DFT results

## orthorhombic InVO4, +2.25% shear strain between [010] and [001]
hybrid DFT (HSE06) results
remark: without LO-TO splitting
highest Γ-point phonon frequency: 978 cm^-1
experimental value: unstrained InVO4 (Cmcm): highest zone-centre phonon = 918 cm⁻¹ (Raman)

## Ga3AsSb2 (P3m1)
DFT (r2SCAN) results
calculated density: 5.443 g/cm^3
⟨d_NN⟩: 2.553 angstrom
lattice parameter along the a axis: 4.234 angstrom
cell length c: 10.37 angstrom
average Ga-site bond length (4 nearest neighbors): 2.593 angstrom

## Ga7P5As2 (R3m), on the lattice of Al7P5As2
hybrid DFT (HSE06) results
theoretical band gap: 1.93 eV

## Y2ZnAl (Amm2)
WC results
density of electronic states g(E) within roughly 0.2 eV on either side of the Fermi level: 1.096 states/eV per atom
mean Fermi speed: 2.430 10⁵ m/s